Simulation summary

HSE06 gives ScGa2 (space group P6/mmm) a theoretical band-gap energy of 0.00 eV.

vdW-DF-cx predicts that cubic Nb3WO8 (space group Pm-3m) (uniaxially strained by +2.4% along [111], zero transverse strain) has a theoretical band-gap energy of 0.00 eV.

HISS gives hexagonal WNi3 (space group P63/mmc) a theoretical band-gap energy of 0.00 eV.

LDA predicts that rhombohedral CaZnAsI (space group R-3m) has a theoretical band-gap energy of 0.49 eV.

B3PW91 predicts that trigonal In5AlAs2Sb4 (space group P3m1) (under biaxial strain of -1% in the (0001) plane) has a theoretical band-gap energy of 0.43 eV.

DD-RSH-CAM gives tetragonal Hf2GeN4 (space group I-42d) (under uniaxial strain of -2.4% in the [001] direction) a theoretical band-gap energy of 3.05 eV.

HSE06 predicts that orthorhombic Mo2IrNi (space group Cmmm) has a theoretical band-gap energy of 0.00 eV.

r2SCAN predicts that tetragonal HfAl2Mn3 (space group P4/mmm) has a theoretical band-gap energy of 0.00 eV.

HISS predicts that trigonal Sn2GeSi9 (space group P3m1) (remark: doubtful) has a theoretical band-gap energy of 0.22 eV.

HSE06 predicts that orthorhombic YScInN3 (space group Imm2) (under biaxial strain of -1.5% in the (001) plane) has a theoretical band-gap energy of 2.19 eV.

HSE06 gives hexagonal Ca3SeC3 (space group P-6m2) (under biaxial strain of +1% in the (0001) plane) a theoretical band-gap energy of 1.98 eV.

optB88-vdW gives monoclinic Sn2ZrF8 (space group C2/m) a theoretical band-gap energy of 3.90 eV.

MGGAC predicts that monoclinic LaYTa2O8 (space group P2) (under biaxial strain of +1.2% in the (001) plane) has a theoretical band-gap energy of 4.66 eV.

PBEsol+U predicts that delafossite YCuO2 (space group R-3m) has a theoretical band-gap energy of 3.20 eV. Experiment gives YCuO2 (phase not stated) an optical gap of 3.5 eV.

HSE06 gives cubic Ba2RuAlO6 (space group Fm-3m) (remark: not the ground state) a theoretical band-gap energy of 1.88 eV.

PBEsol predicts that rhombohedral ordered In0.5Ga1.5O3 (space group R-3) has a theoretical band-gap energy of 2.09 eV. When In0.5Ga1.5O3 (alloy) is measured, the band gap is 4.55 eV (film).

HSE06 gives monoclinic Li2YSbTe3Se (space group Pm) a theoretical band-gap energy of 1.33 eV.

HSE06 predicts that rhombohedral ordered Sn0.1Si0.4Ge0.5 (space group R3m) has a theoretical band-gap energy of 0.43 eV.

HSE06 gives monoclinic Li2SnGeSe3S (space group Cm) ((100) plane strained biaxially by +1.6%, remaining dimensions unchanged) a theoretical band-gap energy of 2.23 eV.

r2SCAN predicts that hexagonal LiIO3 (under an applied pressure of 2.5 GPa) has a theoretical band-gap energy of 4.03 eV. Experimentally, LiIO3 (P63) at ambient pressure has a band gap of 4.43 eV (experimental indirect gap at room temperature).

HSE06 gives trigonal PbGe2SeTe2 (space group P3m1) a theoretical band-gap energy of 0.95 eV.

SCAN0 predicts that InGa3N4 (space group P-4m2) (+1.5% uniaxial strain along [100]) has a theoretical band-gap energy of 2.86 eV. In the lab, InGa3N4 (alloy, P63mc) shows a band gap of 2.55 eV (film, 105 nm, 295 K, optical transmission).

HSE06 predicts that VMnAl (space group I4mm) has a theoretical band-gap energy of 0.00 eV.

r2SCAN predicts that TiSe2 (space group P63mc) (+1.6% biaxial strain in the (0001) plane) has a theoretical band-gap energy of 0.00 eV. Experimentally, unstrained TiSe2 (1T, normal (undistorted) phase, P-3m1) has a band gap of 0.08 eV (single crystal, ARPES).